Calculated properties

When CuRhO2 (R-3m) is calculated with PBEsol (remark: without LO-TO splitting), the highest phonon wavenumber at q = 0 (without LO–TO splitting) is 407 cm-1.
When Ti2CuAl (I4/mmm) is calculated with PBEsol (remark: without LO-TO splitting), the highest phonon wavenumber at q = 0 (without LO–TO splitting) is 375 cm-1.
When zinc-blende CdSe (F-43m) is calculated with PET-OMAD-S (machine-learned potential) (remark: without LO-TO splitting), the highest phonon wavenumber at q = 0 (without LO–TO splitting) is 167 cm-1. Experimentally, it has a zone-centre TO phonon of 169 cm⁻¹ (zincblende, 300 K).
When AlB2-type yttrium diboride is calculated with PBEsol (remark: without LO-TO splitting), the highest phonon wavenumber at q = 0 (without LO–TO splitting) is 626 cm-1.
We ran PBEsol on ScCuS2 (P3m1) (+0.8% uniaxial strain along [0001]) (remark: without LO-TO splitting) and found that its highest phonon wavenumber at q = 0 (without LO–TO splitting) is 368 cm-1.
We ran PBEsol on rock-salt magnesium selenide (Fm-3m) (remark: without LO-TO splitting) and found that its highest phonon wavenumber at q = 0 (without LO–TO splitting) is 190 cm-1.
When MgCu2Ge (Fm-3m) is calculated with PBEsol (remark: without LO-TO splitting), the highest phonon wavenumber at q = 0 (without LO–TO splitting) is 270 cm-1.
We ran PET-MAD-S 1.6 (machine-learned potential) on WAlC2 (P3m1) (remark: without LO-TO splitting) and found that its highest phonon wavenumber at q = 0 (without LO–TO splitting) is 794 cm-1.
We ran PET-OMat-S+D3(BJ) (machine-learned potential) on Ga2AlP2N (Cm) (remark: without LO-TO splitting) and found that its highest phonon wavenumber at q = 0 (without LO–TO splitting) is 667 cm-1.
When half-Heusler TaFeSb (F-43m) is calculated with TPSS (remark: without LO-TO splitting), the highest phonon wavenumber at q = 0 (without LO–TO splitting) is 279 cm-1.
We ran PBEsol on NbN (Fm-3m) (remark: without LO-TO splitting) and found that its highest phonon wavenumber at q = 0 (without LO–TO splitting) is 406 cm-1.
We ran PET-OMAD-S (machine-learned potential) on B3 beryllium telluride (at 2 GPa) (remark: without LO-TO splitting) and found that its highest phonon wavenumber at q = 0 (without LO–TO splitting) is 490 cm-1. Experimentally, BeTe (F-43m) has a highest zone-centre phonon of 461 cm⁻¹ (film, Raman scattering).